compound & space group & functional & result & observed \\
\hline
Sc3As2S & Immm & isotropic Eliashberg theory in r2SCAN & isotropic Eliashberg Tc (r2SCAN, SOC-corrected where applicable) 0.0 K & - \\
BaLa2PtO5 & P4/mbm & DFT (r2SCAN) & elastic shear modulus 50 GPa; modulus of elasticity in tension 133 GPa & - \\
AgAlTe2 & I-42d & r2SCAN+rVV10 & static dielectric constant κ 9 & - \\
KNbO3 & Amm2 & DFT (r2SCAN) & mean atomic volume 13 Å³/atom & volume 12.94 Å³/atom (diffraction) \\